vdW-DF-cx run on simple hexagonal Si (space group P6/mmm), started as P6/mmm finished: atomic volume = 15.3 Å^3/atom [experiment: Si (Fd-3m): volume = 20.02 Å³/atom (300 K, diffraction)]
HSE06+D3 run on chlorothiazide form I (C7H6ClN3O4S2), +1.5% biaxial strain in the (001) plane finished: computed E_gap = 4.57 eV
PET-MAD-S 1.6 (machine-learned potential) run on CaAu5Si2 (calcium gold silicide) (space group Immm) finished: atomic volume = 19.0 Å^3/atom
HSE06 hybrid DFT run on BiGe2ScTe5 (space group P3m1), -2% biaxial strain in the (0001) plane finished: computed E_gap = 0.86 eV